Simulation summary

Q: What does HSE06+D3(BJ) give for Hf2SnS2Se4 (P3m1) (+1% uniaxial strain along [11-20])?
A: The volume is 23.2 Å³ per atom.

Task: estimate the HISS+SOC result for ZnPd2Cu (Fm-3m).
Answer: volume 13.7 Å³ per atom

Q: What does vdW-DF2 give for VCdI4 (C2/m, monoclinic)?
A: The volume is 38.4 Å³ per atom.

Q: What does MACE-MPA-0 (machine-learned potential) give for SnPtO4 (Cmmm, orthorhombic)?
A: The volume is 12.0 Å³ per atom.

Task: estimate the HSE result for BaSr3O3 (R3m, rhombohedral).
Answer: volume 27.6 Å³ per atom

Task: estimate the rev-vdW-DF2 result for HfRu2In (Fm-3m, cubic).
Answer: volume 16.8 Å³ per atom

Task: estimate the r²SCAN result for YPd2Sn (Fm-3m, cubic) (P = 7.5 GPa).
Answer: volume 18.2 Å³ per atom
In experiments on YPd2Sn (Fm-3m) at ambient pressure, the volume is 18.81 Å³/atom (diffraction).

Q: What does r²SCAN give for Hf2ZrVZn2Ga2 (C222, orthorhombic)?
A: The volume is 16.9 Å³ per atom.

Task: estimate the PET-MAD-S 1.6 (machine-learned potential) result for Zr2TiN (Immm, orthorhombic).
Answer: volume 17.1 Å³ per atom

Task: estimate the GGA-PBEsol result for Ba2RuCdO6 (C2/m, monoclinic).
Answer: volume 14.0 Å³ per atom

Q: What does GGA-PBEsol give for gallium mononitride (P63/mmc, hexagonal)?
A: The volume is 9.6 Å³ per atom.
Experimentally, GaN (P63mc) has a volume of 11.52 Å³/atom (diffraction).

Task: estimate the Hartree-Fock result for ordered Ba1.5Sr1.5OS2 (Cm, monoclinic).
Answer: volume 28.9 Å³ per atom

Task: estimate the r²SCAN result for La2Al3Ga (Pmm2).
Answer: volume 25.2 Å³ per atom

Q: What does HSE give for Zr3Ag2PdAl3 (P-62m)?
A: The volume is 18.3 Å³ per atom.

Q: What does LDA give for CdSn2As2 (R-3m, rhombohedral)?
A: The volume is 23.4 Å³ per atom.

Q: What does HSE06+D3(BJ) give for ZrTa3Ge4Te4 (I4mm, tetragonal)?
A: The volume is 20.5 Å³ per atom.

Task: estimate the MS1 result for Cu3Sn (P63/mmc, hexagonal).
Answer: volume 13.7 Å³ per atom
Measurements on Cu3Sn (Cmcm) find a volume of 14.29 Å³/atom (293 K, diffraction).

Task: estimate the GGA-PBEsol result for zinc-blende GaAs (F-43m).
Answer: volume 22.7 Å³ per atom
In experiments on it, the volume is 22.59 Å³/atom (diffraction).

Q: What does PET-OMAD-S (machine-learned potential) give for AgPF4 (P4/mmm, tetragonal)?
A: The volume is 12.4 Å³ per atom.

Q: What does r2SCAN+rVV10 give for YNb2B6 (P6/mmm, hexagonal)?
A: The volume is 10.0 Å³ per atom.

Q: What does GGA-PBEsol give for indium monophosphide (I4/m, tetragonal)?
A: The volume is 21.2 Å³ per atom.
In the lab, InP (F-43m) shows a volume of 25.41 Å³/atom (diffraction).

Task: estimate the HSE03 result for CdTlAs3O6 (R3, rhombohedral).
Answer: volume 20.2 Å³ per atom

Q: What does SCAN+rVV10 give for C2ClNO (P-1, triclinic) (P = 3 GPa)?
A: The volume is 13.8 Å³ per atom.

Task: estimate the r2SCAN+D3(BJ) result for BaSrSe2O8 (R-3).
Answer: volume 15.5 Å³ per atom